| crystal | space group | case | method | remark | result | experiment |
|---|---|---|---|---|---|---|
| orthorhombic Al<sub>6</sub>Co<sub>2</sub>RhRu<sub>3</sub> | Cmmm | - | r2SCAN meta-GGA | - | d<sub>max</sub> from Co to its first coordination shell 2.530 Å | - |
| orthorhombic NbO<sub>4</sub>V | Cmmm | pressure: 10 GPa | DFT (PBEsol) | - | total magnetic moment per atom 0.3 μ_B/atom | - |
| hexagonal CoSb<sub>3</sub>Zr<sub>5</sub> | P6<sub>3</sub>/mcm | - | DFT (PBE) | - | total magnetic moment per atom 0.0 μ_B/atom | - |
| orthorhombic GeLi<sub>8</sub>O<sub>8</sub>Si | Amm2 | -0.5% uniaxial strain parallel to [010] | HSE06 hybrid DFT | - | calculated direct band gap 6.353 eV | - |
| monoclinic HfN<sub>4</sub>Nb<sub>2</sub>Ta | P2/m | pressure: 10 GPa | DFT (PBEsol) | - | atomic volume 10 Å^3/atom | - |
| β′-NbRu | - | uniaxially strained by +1% along [110], zero transverse strain | DFT (PBEsol) | - | mean nearest-neighbor separation 2.724 Å; distance from ruthenium to the closest atom in its first coordination shell 2.724 Å; d<sub>max</sub> from Ru to its first coordination shell 3.367 Å | - |
| alpha-cristobalite silica | - | -1% uniaxial strain parallel to [110] | DFT (PBE) | - | static relative permittivity 4 | unstrained SiO2 (cristobalite, P41212): static permittivity = 3.81 (ceramic, microwave frequency) |
| trigonal Al<sub>5</sub>AsBN<sub>5</sub> | P3m1 | - | DFT-LDA | doubtful | N(E) within ~0.4 eV of E<sub>F</sub> 0.083 states/eV per atom | - |
| cubic silver tantalate | - | - | DFT (PBEsol) | - | calculated band-gap energy 1.6 eV | - |
| orthorhombic Co<sub>3</sub>Fe<sub>2</sub>Mn | Pmmm | - | MEAM (force field) | - | bulk modulus B<sub>0</sub> 194 GPa | - |
| tetragonal Al<sub>4</sub>Au<sub>4</sub>BaZr | P4mm | pressure: 2 GPa | DFT (PBE) | - | atomic volume 20 Å^3/atom | - |
| Na2MgMn3O8 | R-3m | - | PBE+U | - | maximum site-projected spin moment 3.220 μB | - |
| hexagonal AlC<sub>2</sub>Nb<sub>3</sub> | P6<sub>3</sub>/mmc | (0001)-plane biaxial strain: -1% | optB88-vdW | - | calculated band-gap energy 0.0 eV | - |
| tetragonal GeO<sub>4</sub>Si | I4<sub>1</sub>md | - | r2SCAN meta-GGA | - | direction-averaged hole mass m<sub>h</sub> (harmonic mean) 1.323 m_0 | - |
| monoclinic PtS<sub>4</sub>Sn | C2/m | - | LDA (VWN) | - | electron effective mass 0.39 m_0 | - |
| orthorhombic CrN<sub>3</sub>NbZr | Imm2 | pressure: 16 GPa | PET-OMat-S (machine-learned potential) | - | atomic volume 10 Å^3/atom | - |
| cubic CaO<sub>3</sub>Ta | Pm-3m | - | DFT (PBE) | without LO-TO splitting | ω<sub>max</sub>(Γ) 649 cm^-1 | - |
| orthorhombic Cd<sub>5</sub>SeTe<sub>4</sub> | Imm2 | - | PET-OMat-S (machine-learned potential) | - | bulk modulus B<sub>0</sub> 36 GPa | - |
| monoclinic GeNiPt<sub>3</sub>Si<sub>3</sub> | Pm | +1.5% shear deformation between [001] and [010] | DFT (PBE) | - | N(E) within ~0.2 eV of E<sub>F</sub> 0.282 states/eV per atom | - |
| tetragonal Co<sub>2</sub>Cu | P4/mmm | - | revPBE | doubtful: it includes the strain energy of another functional's geometry | formation energy from the elements 0.8 eV atom⁻¹ | - |
| CuPt-ordered AsIn<sub>2</sub>Sb | R3m | (10-10)-plane biaxial strain: -0.75% | DFT (PBEsol) | - | relative change in the (10-10) interplanar spacing 0.615 % | - |
| rhombohedral ClCu<sub>3</sub>S<sub>3</sub>Te | R3m | under biaxial strain of +1.6% in the (0001) plane, other dimensions fixed | HSE06 hybrid DFT | - | calculated band-gap energy 1.5 eV | - |
| cubic AgBr<sub>6</sub>Na<sub>2</sub>Sb | Fm-3m | - | DFT (PBEsol) | without LO-TO splitting | ω<sub>max</sub>(Γ) 189 cm^-1 | - |
| rhombohedral Br<sub>2</sub>CuNa | R-3m | - | PET-OMat-S (machine-learned potential) | - | atomic volume 23 Å^3/atom | - |
| CdTe (cadmium telluride) | - | +1.6% uniaxial strain parallel to [001] | MACE-MPA-0 (machine-learned potential) | without LO-TO splitting | ω<sub>max</sub>(Γ) 125 cm^-1 | unstrained CdTe (F-43m): highest zone-centre phonon = 141 cm⁻¹ (Raman scattering) |
| eta carbide (Fe<sub>2</sub>C) | - | NSP calculation | MS2 | doubtful: it includes the strain energy of another functional's geometry | ΔE relative to the FM-initialized calculation 352.2 meV per Fe atom | - |
| trigonal FeMoNi | P3m1 | - | PET-OMat-S (machine-learned potential) | without LO-TO splitting | ω<sub>max</sub>(Γ) 267 cm^-1 | - |
| tetragonal MgO<sub>2</sub>Zn | P-4m2 | under biaxial strain of +1.5% in the (001) plane, other dimensions fixed | r2SCAN meta-GGA | - | static relative permittivity 7 | - |
| SnSb | P6/mmm | - | r2SCAN+rVV10 | - | atomic volume 28 Å^3/atom | SnSb (Fm-3m): volume = 28.79 Å³/atom (diffraction) |
| trigonal Cd<sub>3</sub>S<sub>8</sub>Zn<sub>5</sub> | P3m1 | +3% uniaxial strain parallel to [1-100] | r2SCAN meta-GGA | - | length of lattice vector a 3.996 Å; c-axis lattice parameter 25.90 Å; mass density 4.360 g/cm3; mean nearest-neighbor separation 2.390 Å; distance from zinc to the closest atom in its first coordination shell 2.326 Å; d<sub>max</sub> from Zn to its first coordination shell 2.414 Å | - |
| monoclinic GeSi<sub>3</sub> | Pm | (001)-plane biaxial strain: -1.5% | Tersoff (force field) | - | energy difference ΔE with respect to the unstrained lattice 6.125 meV per atom; half-trace of the in-plane stress tensor (compression negative) -3.230 GPa | - |
| Na3AgNiO3 | Cc | - | PBE+U | - | maximum site-projected spin moment 1.640 μB | - |